Simulation summary

PBEsol run on tetragonal SrZrO2Se (P4mm) finished: bulk modulus = 93 GPa
HSE06 run on NbW2CN2 (Cm) finished: computed band gap = 0.0 eV
HSE06 run on wurtzite cadmium(II) telluride finished: computed band gap = 1.5 eV; vs expt.: CdTe (P63mc): band gap 1.47 eV (film, UV-Vis absorption)
PBEsol run on SnSi7 (Cm), +1.6% biaxial strain in the (001) plane, other dimensions held finished: lowest optical phonon at the zone centre (negative if imaginary) = 70.28 cm⁻¹
PBEsol run on orthorhombic RhAl3 (Cmcm) finished: formation energy = -0.6 eV/atom
PBEsol run on tetragonal YIrNiP2 (I-4m2) finished: bulk modulus = 172 GPa
HSE06 run on tetragonal Hf3PtCu2 (P4/mmm) finished: volume = 17 Å³/atom
PBEsol run on monoclinic InGa4As3NSb (Cm) finished: formation energy = -0.2 eV/atom
r2SCAN run on Ti (P6/mmm) finished: lattice constant a = 4.568 Å, lattice constant c = 2.824 Å, density = 4.672 g/cm³, mean distance to the nearest neighbour = 2.700 Å; vs expt.: a = 4.625, c = 2.813 Å (ω); Ti (hex, P63/mmc): density 4.51 g/cm³
HSE06 run on trigonal AgRhS2 (P3m1) finished: computed smallest direct gap = 1.902 eV, energy relative to the R-3m structure = 73.33 meV/atom
PET-OMat-S (machine-learned potential) run on rhombohedral ScZnAlO4 (R3m), uniaxial strain ∥ [0001]: -1.2% finished: mean lattice thermal conductivity at 300 K = 11.38 W/(m K), lattice thermal conductivity across the c axis at 300 K = 14.31 W/(m K), lattice thermal conductivity along the c axis at 300 K = 5.518 W/(m K), mean lattice thermal conductivity at 300 K with a single isotope of each element = 11.61 W/(m K)
r²SCAN+rVV10 run on trigonal manganese diselenide (P-3m1), with the lattice vectors of MnS2 finished: net magnetic moment = 1.0 μB/atom; vs expt.: MnSe2 (P-3m1): saturation moment per atom 1.3 μB (monolayer, film, approximate, MBE-grown on GaSe-seeded GaAs)
HSE06 run on Si2MoWO10 (P-1) finished: highest zone-centre vibration of the computed cell = 1114 cm⁻¹
MACE-MPA-0 (machine-learned potential) run on orthorhombic CsHO (Cmc21) finished: volume = 20 Å³/atom
vdW-DF-cx run on orthorhombic WRuIr2 (Ama2) (remark: doubtful) finished: density of states within about 0.2 eV of the Fermi level = 0.417 states/eV per atom
MACE-MPA-0 (machine-learned potential) run on Hg3Ga3SbAs2Te3 (Cm) finished: bulk modulus = 41 GPa
optPBE-vdW run on SrAuSi (P-6m2) finished: bulk modulus = 60 GPa
r2SCAN run on cubic CsKRbIrH6 (F-43m) finished: static dielectric constant = 9
Stillinger-Weber (force field) run on tetragonal CdHg2ZnTe4 (P-4m2) (remark: without LO-TO splitting) finished: highest zone-center phonon frequency = 256 cm-1
r²SCAN+rVV10 run on rhombohedral ScSnSbTe4 (R3m), uniaxial strain ∥ [0001]: -1% (remark: without LO-TO splitting) finished: highest zone-center phonon frequency = 231 cm-1
PBEsol run on tetragonal HfGe2N4 (I-42d) finished: formation energy = -0.5 eV/atom
PBEsol run on tetragonal In2GeO (I-42d) finished: volume = 22 Å³/atom
PBEsol run on tetragonal Cd2GeTe4 (I-4) finished: elastic constant C13 = 22.26 GPa, elastic constant C33 = 38.40 GPa, elastic constant C44 = 18.85 GPa, Poisson's ratio (Hill average) = 0.283, longitudinal speed of sound in a polycrystal = 2.943 km/s, transverse speed of sound in a polycrystal = 1.619 km/s
LDA run on trigonal CV2 (P-3m1) (remark: doubtful) finished: mean Fermi velocity = 2.058 10⁵ m/s
HSE12s run on orthorhombic HfZr2Pt3Ni3Zn3 (Imm2) finished: density of states within about 0.4 eV of the Fermi level = 0.497 states/eV per atom
r²SCAN+rVV10 run on GeV2S4Se2 (P-3m1) finished: lowest optical phonon at the zone centre (negative if imaginary) = 25.60 cm⁻¹
r2SCAN run on tetragonal Mo2Ni4Al3Ga3 (I4/mmm) finished: density = 7.700 g/cm³, mean distance to the nearest neighbour = 2.525 Å, lattice constant a = 3.895 Å, lattice constant c = 20.37 Å, mean distance from the Mo site to its 12 nearest neighbours = 2.790 Å
r2SCAN run on γ-Sr2GeSe4 finished: volume = 29 Å³/atom; vs expt.: volume 28.70 Å³/atom (diffraction)
MACE-MPA-0+D3(BJ) (machine-learned potential) run on monoclinic NbV3O10 (Pm) finished: shear modulus (Hill average) = 36.93 GPa, Young's modulus (Hill average) = 96.01 GPa, highest zone-centre vibration of the computed cell = 972.9 cm⁻¹, Poisson's ratio (Hill average) = 0.300, longitudinal speed of sound in a polycrystal = 5.968 km/s, transverse speed of sound in a polycrystal = 3.191 km/s
r2SCAN run on rock-salt titanium monocarbide (Fm-3m) (remark: without LO-TO splitting) finished: highest zone-center phonon frequency = 513 cm-1
r2SCAN run on monoclinic BaSrPb4Te6 (C2/m), uniaxial strain ∥ [010]: -3.6% finished: lattice constant a = 8.233 Å, lattice constant b = 13.64 Å, lattice constant c = 8.214 Å, density = 6.895 g/cm³, mean distance to the nearest neighbour = 3.236 Å, shortest distance from Pb to its first shell of neighbours = 3.195 Å
SCAN+rVV10 run on 6H-zinc(II) sulfide, at 3 gigapascals finished: volume = 19 Å³/atom; vs expt.: ZnS (4-layer polytype, P63mc) at ambient pressure: volume 19.81 Å³/atom (diffraction)